Formula  Symmetry  System  Theory  Remark  net magnetic moment μ [μ_B/atom]  measured
Co3NiCu2  Cm  -  PBEsol  -  0.92  -
MnNi6Pt  P4/mmm  -  PW91  doubtful  0.80  -
barium iron niobate  P4/mmm  spins alternating (110) planes  PBE  -  0.00  -
Pb2TiRuO6  I4/m  -  PBE  -  0.20  -
FeCo2Ni  P-6m2  -  LAK  -  1.77  -
WVS4  P-6m2  +3% shear strain between [0001] and [11-20]  PBEsol  -  0.07  -
Li2Zr2MnF14  C2/m  -  r²SCAN  -  0.16  -
L12 NiPt3  -  -  LDA  -  0.22  -
iron palladium  P6_3/mmc  +2% biaxial strain in the (0001) plane, other dimensions held  PBE  -  1.64  unstrained FePd (alloy, Fm-3m): saturation moment per atom 1.685 μB (magnetic induction)
CoNiCu2  Imm2  +3% uniaxial strain along [001], other dimensions held  PBEsol  -  0.50  -
Na14MnFeO9  P3  -  r²SCAN  -  0.01  -
NaMnVF6  P4_2nm  +0.5% biaxial strain in the (001) plane  LAK  -  0.78  -
VMo2S6  -  freestanding sheet  PBEsol  -  0.03  -
Ti2VS4Se2  P3m1  -3% biaxial strain in the (0001) plane, other dimensions held  PBE+D3(BJ)  -  0.07  -
bcc iron  -  -  PBEsol  -  2.10  saturation moment per atom 2.2 μB (bulk)
KCr3Mn4O12  Im-3  -  r²SCAN  -  1.15  -
CuMnSe2  P3m1  -  LDA  -  1.04  -
Mn2NBr  R-3m  -  r²SCAN  not the ground state  2.45  -
CoPd  P-6m2  on the lattice of CoCu  PW91  -  1.05  unstrained CoPd (phase not stated): saturation moment per atom 1.16 μB
MnFe3  C2/m  +3% uniaxial strain along [001]  PBE  -  0.00  -
Ni8CAs  P4/mmm  -  PBEsol  -  0.17  -
CaMnO2  C2/m  -2.4% biaxial strain in the (001) plane  LDA  -  0.00  -
FePS4  -  freestanding sheet, on the lattice of NiPS4  HSE06  -  0.17  -
CrFeCo3Cu3  P-4m2  -  LDA  -  0.74  -
CoMo  R-3m  -  PBE  not the ground state  0.29  -
β-copper pyrophosphate  C2/m  on the lattice of Mn2P2O7  PBE  -  0.18  -
Ti2VSnSe8  P-3m1  -3.6% biaxial strain in the (0001) plane, other dimensions held  LDA  -  0.05  -
La2RuAlO6  P4/mmm  at 3 GPa  PBEsol  doubtful  0.02  -
Mn2SSe  R-3m  spins ferromagnetic  HSEsol  -  2.50  -
Sr2Co2O5  P4/mmm  spins alternating (100) planes  PBEsol  -  0.04  -
Pb2V2Te5  P-3m1  -  rVV10  -  0.46  -
Lu2MnGeTe5  P3m1  -  rev-vdW-DF2  -  0.55  -